First-principles data

Within PET-OMat-S (machine-learned potential), Cd3Hg3Zn2Se8 in Cmm2 (+2.4% biaxial strain in the (001) plane) is found to have a lowest optical phonon at the zone centre (negative if imaginary) of 22.12 cm⁻¹. Within GLLB-SC, rhombohedral ordered Cd0.5Hg0.5S in R3m (on the lattice of MgHgS2) is found to have an electron effective mass of 0.09 m_e. Within PBEsol, trigonal Ge3C in P-3m1 is found to have a density of states within about 0.2 eV of the Fermi level of 0.136 states/eV per atom. orthorhombic Nb5Hf3N8 in Fmm2 (-1.5% biaxial strain in the (001) plane) was studied in MACE-MPA-0 (machine-learned potential), where its volume equals 10.9 Å³/atom. Within SevenNet-l3i5 (machine-learned potential), hexagonal BiAuSr in P6_3/mmc (+0.5% biaxial strain in the (10-10) plane) is found to have a volume of 31.3 Å³/atom. Experiment gives unstrained BiAuSr (P63/mmc) a volume of 28.80 Å³/atom (diffraction). Within PET-OMat-S (machine-learned potential), rhombohedral In2Ni4MnLu in R-3m is found to have a shear modulus (Hill average) of 27.88 GPa, a Young's modulus (Hill average) of 77.28 GPa, an elastic constant C11 of 192.7 GPa, an elastic constant C12 of 92.80 GPa, an elastic constant C13 of 75.11 GPa and an elastic constant C33 of 154.2 GPa. A two-dimensional crystal of ordered MoS0.5Se1.5 (+1.6% biaxial strain in its plane) was studied in HSE06@PBE, where its calculated band gap equals 1.75 eV. Within EAM (force field), Fe3Co2Ni in Cmmm (+0.75% biaxial strain in the (010) plane) (remark: doubtful: it relaxed to a cell whose proportions differ from the given one's by over 8%) is found to have a volume of 11.5 Å³/atom. HfZrO4 in I41/a (+1.6% uniaxial strain along [001]) was studied in PBE (remark: doubtful), where its hole mass (harmonic mean over directions) equals 1.316 m_e. Within revPBE+D3, Cu2Te in Fm-3m is found to have a calculated band gap of 0.00 eV. Experimentally, Cu2Te (phase not stated) has an optical gap of 1.08 eV. smithsonite (zinc(II) carbonate) in R-3c (-3.6% uniaxial strain along [0001]) was studied in WC, where its calculated band gap equals 3.76 eV. orthorhombic ordered Sn0.5Ge0.5S in Pmc2_1 was studied in rev-vdW-DF2, where its electron effective mass equals 0.31 m_e.